DFT results

According to GGA-PBEsol, the (110) surface of NbRuRhAl [P4mm] (6.3 Å film) has a surface energy γ of 2.31 J/m2. According to optB88-vdW, MgZnSe2 [Pna21] (remark: doubtful: it includes the strain energy of another functional's geometry) has a formation energy of -1.03 eV atom⁻¹. According to r2SCAN meta-GGA, Hf3SnO8 [P2] has an average electron effective mass of 1.06 m_0. At the r2SCAN meta-GGA level, a neutral S-site vacancy (site 1 of 2) in SrCu2GeS4 [P3221] (supercell of 24 atoms) shows a mean outward relaxation of the nearest neighbours around the defect of 0.145 angstrom and a maximum change in position of a host atom of 0.492 angstrom. At the r2SCAN meta-GGA level, substitutional Ag on the Mn site (next to 4 Co and 4 Mn) in inverse Heusler Mn2CoGa (1-in-16 replacement) shows a density of states within about 0.4 eV of the Fermi energy of 0.402 states/eV per atom, a spin polarisation of the electronic states near the Fermi level of -4.98 %, a total spin moment ms of the cell of 63.82 μ_B and a highest spin moment of any atom of 3.752 μ_B. According to GGA-PBEsol, substitutional Pt on the Ag site in Au6Ag2Zn3 [C2/m] (1-in-6 replacement) has a ΔE_sub of -0.24 eV. At the vdW-DF-cx level, a neutral Si antisite on the Ge site in CaIr2SiGe [I4mm] (vs. pure elements, 25 atoms/cell) (remark: doubtful: it includes the strain energy of another functional's geometry) shows a defect formation energy of -0.73 eV. According to GGA-PBEsol, a LaRh6In5(010) slab [Cmmm] (20.4 Å thick) has a density of states within about 0.2 eV of the Fermi energy of 0.488 states/eV per atom. At the GGA-PBEsol level, the (11-20) surface of LaHg2 [P6/mmm] (12.5 Å film) shows a workfunction of 3.90 eV. At the r2SCAN meta-GGA level, SrCo4RhP2 [Immm] shows a formation energy of -0.39 eV atom⁻¹. According to rMS-RPBEl, a SnHg3Se4(100) slab [I-42m] (15.7 Å thick) has an E_vac − E_VBM of 4.54 eV. At the GGA-PBEsol level, In2BP3 [I-4m2] (remark: without LO-TO splitting) shows an ω_max(Γ) of 605 cm^-1. According to DFT-LDA, a neutral Ge antisite on the S site (site 1 of 2) in La4GeAsS2 [P2/m] (vs. pure elements, 32 atoms/cell) (remark: doubtful: it includes the strain energy of another functional's geometry) has a defect formation energy of 3.19 eV. At the r2SCAN meta-GGA level, a Co3PdNi(11-20) slab [R3m] (8.9 Å thick) shows a computed bandgap of 0.00 eV. At the GGA-PBEsol level, V8Cr3W [C2/m] shows a calculated density of 8.154 g/cm³, a mean nearest-neighbour (NN) spacing of 2.492 angstrom, a lattice parameter a of 8.466 angstrom, a b-axis lattice constant of 5.863 angstrom, a unit-cell parameter c of 6.485 angstrom and a conventional unit-cell parameter β of 109.0 °. At the MN15-L level, substitutional Ge on the C site (site 4 of 8) in Ta4MoSi3C8 [P3m1] (1-in-24 replacement) shows a density of states within about 0.4 eV of the Fermi energy of 0.347 states/eV per atom. At the r2SCAN meta-GGA level, substitutional Br on the Te site (next to 2 Be and 2 Zn) in BeZn3Te4 [P-4m2] (1-in-16 replacement) shows a lattice parameter a of 4.241 angstrom, a unit-cell parameter c of 12.06 angstrom, an average distance from the dopant site to its 4 nearest neighbors of 2.657 angstrom and a volumetric strain based on volume per atom of 0.266 %. According to GGA-PBEsol, Ni4CuSe8 [F-43m] has a mean atomic volume of 18.5 Å^3/atom. At the r2SCAN meta-GGA level, a Sc6ZnSe5(010) slab [C2/m] (5.7 Å thick) shows a surface energy γ of 0.97 J/m2. According to AK13, HfVSi2O7 [C2] has a highest spin moment of any atom of 2.768 μ_B. At the HSE06 hybrid DFT level, AuCoO2 [R-3m] shows a computed bandgap of 1.38 eV. According to r2SCAN meta-GGA, BaSbO2Cl [Cmcm] has a formation energy of -2.33 eV atom⁻¹. According to r2SCAN+D3(BJ), substitutional K on the Sr site in Sr2SnO4 [P42/ncm] (1-in-8 replacement) has a total spin moment ms of the cell of 1 μ_B and a highest spin moment of any atom of 0.188 μ_B. According to DFT-LDA, substitutional Zn on the Al site (8-fold site) in NbCo2Al3 [P4/mmm] (1-in-12 replacement) has a density of states within about 0.4 eV of the Fermi energy of 0.512 states/eV per atom. At the GGA-PBEsol level, Nb3C2 [R-3c] shows a bulk modulus K of 273 GPa. According to HISS, substitutional Co on the Ge site in A15 Cr3Ge (1-in-8 replacement) has a density of states within about 0.4 eV of the Fermi energy of 0.535 states/eV per atom. At the HSE06 hybrid DFT level, a CaMn4Ge6(001) slab [I-42m] (4.4 Å thick) (remark: doubtful: it includes the strain energy of another functional's geometry) shows a surface energy γ of 0.70 J/m2. According to GGA-PBEsol, Mg8Ru4AlIn3 [Imm2] has a mean atomic volume of 18.7 Å^3/atom. According to r2SCAN+D4, substitutional Sb on the Te site in Sr2OTe [Cmcm] (1-in-8 replacement) has a ΔE_sub of 2.26 eV. At the r2SCAN meta-GGA level, CsLaSnF6 [P321] shows a formation energy of -3.47 eV atom⁻¹. At the mTASK level, the (010) surface of RbBr2Cl [Cm] (7.7 Å film) shows a CBM depth below vacuum of 3.29 eV. When undoped LiAlSe2 (Pna21) is measured, the band gap is 3.6 eV (powder, optical band gap). According to GGA-PBEsol, a neutral Al vacancy in LiAlSe2 [Pna21] (32-atom cell) has a computed max. energy gap near EF of 1.123 eV and a computed E_LUMO − E_HOMO of 0.289 eV.